Simulation summary

r²SCAN predicts that CAS2 (space group No. 81) has a V/N of 13.9 Å³ per atom. When CaAl2Si2O8 (P-1) is measured, the volume is 12.86 Å³/atom (diffraction).